{"formula": "ZnGeN2", "sg": "P-4m2", "case": "temperature: 300, grain: 20", "xc": "DFT-HSE06", "c-axis lattice thermal conductivity at 300 K from the Boltzmann transport equation with HSE06 [W/(m·K)]": 65.57}
{"formula": "Be₄PoTe₃", "sg": "P4̄3m", "case": "temperature: 300", "xc": "DFT-HSE06", "c-axis lattice thermal conductivity at 300 K from the Boltzmann transport equation with HSE06 [W/(m·K)]": 44.49}
{"formula": "orthorhombic LaScO₃", "sg": "Pnma", "case": "temperature: 300", "xc": "DFT-HSE06", "c-axis lattice thermal conductivity at 300 K from the Boltzmann transport equation with HSE06 [W/(m·K)]": 5.66}
{"formula": "CsKPdC₂", "sg": "C2/m", "case": "temperature: 300", "xc": "DFT-HSE06", "c-axis lattice thermal conductivity at 300 K from the Boltzmann transport equation with HSE06 [W/(m·K)]": 9.19}
{"formula": "4H-GaP", "sg": "P63mc", "case": "temperature: 300", "xc": "DFT-HSE06", "c-axis lattice thermal conductivity at 300 K from the Boltzmann transport equation with HSE06 [W/(m·K)]": 85.31, "experiment": "GaP (F-43m): thermal conductivity = 77 W/(m K) (300 K, handbook value)"}
{"formula": "HfMo₃O₈", "sg": "P3m1", "case": "temperature: 300", "xc": "DFT-HSE06", "c-axis lattice thermal conductivity at 300 K from the Boltzmann transport equation with HSE06 [W/(m·K)]": 11.18}
{"formula": "BaCu₂O₄", "sg": "Fmmm", "case": "temperature: 300", "xc": "DFT-HSE06", "c-axis lattice thermal conductivity at 300 K from the Boltzmann transport equation with HSE06 [W/(m·K)]": 25.27}
{"formula": "TiGe₂O₆", "sg": "P4₂/mnm", "case": "temperature: 300, grain: 20", "xc": "DFT-HSE06", "c-axis lattice thermal conductivity at 300 K from the Boltzmann transport equation with HSE06 [W/(m·K)]": 21.30}
{"formula": "ZnGa₂ZrN₄", "sg": "P3m1", "case": "temperature: 300", "xc": "DFT-HSE06", "c-axis lattice thermal conductivity at 300 K from the Boltzmann transport equation with HSE06 [W/(m·K)]": 14.27}
{"formula": "Cs₃InSb₂", "sg": "Immm", "case": "temperature: 300", "xc": "DFT-HSE06", "c-axis lattice thermal conductivity at 300 K from the Boltzmann transport equation with HSE06 [W/(m·K)]": 0.27}
{"formula": "LiLu2AgMg8S12", "sg": "C2", "case": "temperature: 300", "xc": "DFT-HSE06", "c-axis lattice thermal conductivity at 300 K from the Boltzmann transport equation with HSE06 [W/(m·K)]": 1.34}
{"formula": "SrHgHfZrO6", "sg": "Pc", "case": "temperature: 300", "xc": "DFT-HSE06", "c-axis lattice thermal conductivity at 300 K from the Boltzmann transport equation with HSE06 [W/(m·K)]": 2.24}
{"formula": "AlGe₂P", "sg": "R3m", "case": "temperature: 300", "xc": "DFT-HSE06", "c-axis lattice thermal conductivity at 300 K from the Boltzmann transport equation with HSE06 [W/(m·K)]": 36.83, "increase in lattice thermal conductivity on isotopic purification at 300 K (HSE06) [%]": 11.5}
{"formula": "Pt₂Ga₂O₇", "sg": "C2/m", "case": "temperature: 300", "xc": "DFT-HSE06", "c-axis lattice thermal conductivity at 300 K from the Boltzmann transport equation with HSE06 [W/(m·K)]": 8.29}
{"formula": "Pt2TiO6", "sg": "C2/m", "case": "temperature: 300", "xc": "DFT-HSE06", "c-axis lattice thermal conductivity at 300 K from the Boltzmann transport equation with HSE06 [W/(m·K)]": 5.95}
{"formula": "Be₂AlVO₆", "sg": "P1̄", "case": "temperature: 300, grain: 20", "xc": "DFT-HSE06", "c-axis lattice thermal conductivity at 300 K from the Boltzmann transport equation with HSE06 [W/(m·K)]": 11.17}